Task: estimate the PET-OMat-S (machine-learned potential) result for ordered Sn0.75Si0.25 in P63mc.
Answer: formation energy from the elements 0.12 eV/atom

Task: estimate the SevenNet-l3i5 (machine-learned potential) result for tetragonal SiS2 in I-42d (-1.5% uniaxial strain along [100]) (remark: without LO-TO splitting).
Answer: ω_max(Γ) 506 cm-1
When unstrained SiS2 (bulk chain structure of edge-sharing tetrahedra, Ibam) is measured, the highest zone-centre phonon is 630 cm⁻¹ (Raman).

Task: estimate the HSE06@PBE result for ε-InSe in P-6m2.
Answer: calculated Eg 0.89 eV
Experiment gives it a band gap of 1.31 eV (4 K, near-band-edge photoluminescence peak).

Q: What does rigid-ion Morse (force field) give for ordered Mg0.6Zn0.4O in R-3m (at p = 2 GPa)?
A: The V/N is 9.2 Å3/atom.

Q: What does DFT (PBEsol) give for NbIr in Pmma (lattice parameters set to WIr values)?
A: The mean NN distance is 2.687 angstrom and the average Nb-site bond length (12 nearest neighbors) is 2.757 angstrom.

Task: estimate the DFT (PBE) result for ScCuFe2S4 in P4/mmm (on the lattice of ScCuMn2S4).
Answer: average DOS within approximately ±0.2 eV of the Fermi level 0.609 states/eV per atom, spin polarisation near the Fermi level 9.66 % and largest local magnetic moment (spin contribution) 2.021 μB

Q: What does optB88-vdW give for ordered CdS0.75Se0.25 in P3m1 (under biaxial strain of -1.5% in the (0001) plane, other dimensions fixed)?
A: The average electron effective mass is 0.10 m0.

Task: estimate the MACE-MPA-0 (machine-learned potential) result for Li4Mg2SiSn in Cmm2 (remark: without LO-TO splitting).
Answer: ω_max(Γ) 397 cm-1

Task: estimate the PET-MAD-S 1.6 (machine-learned potential) result for ordered Ga0.5Al0.5N in P3m1 (biaxial ε∥ = +3%, (0001) plane).
Answer: V/N 11.4 Å3/atom

Task: estimate the MACE-MPA-0 (machine-learned potential) result for ordered Hf0.4Zr0.6O2 in I4/mmm.
Answer: V/N 11.2 Å3/atom

Task: estimate the PET-OMAD-S+D3(BJ) (machine-learned potential) result for HfGeSi4O12 in C2 (at p = 6 GPa).
Answer: V/N 11.0 Å3/atom

Q: What does SevenNet-l3i5 (machine-learned potential) give for K2CuSbCl6 in Fm-3m?
A: The formation energy from the elements is -1.25 eV/atom.

Task: estimate the DFT (PBE) result for B2 CoAl in Pm-3m ([111] axis strained by +4.5%, remaining dimensions unchanged).
Answer: frequency of the lowest Γ-point optical mode (negative values denote imaginary frequencies) 267.3 cm-1

Q: What does LAK give for GaBNSb in R3m (at p = 6 GPa)?
A: The calculated Eg is 0.00 eV.

Task: estimate the rigid-ion Morse (force field) result for MgZn2O3 in P3m1 (under biaxial strain of +2.25% in the (0001) plane, other dimensions fixed).
Answer: energy relative to the unstrained structure 11.42 meV/atom and half-trace of the in-plane stress tensor (compression negative) 6.548 GPa

Task: estimate the DFT (PBEsol) result for monoclinic InGaO3 (-1% uniaxial deformation along [010]).
Answer: energy relative to the unstrained structure 0.846 meV/atom and uniaxial stress (+ tensile, − compressive) -2.214 GPa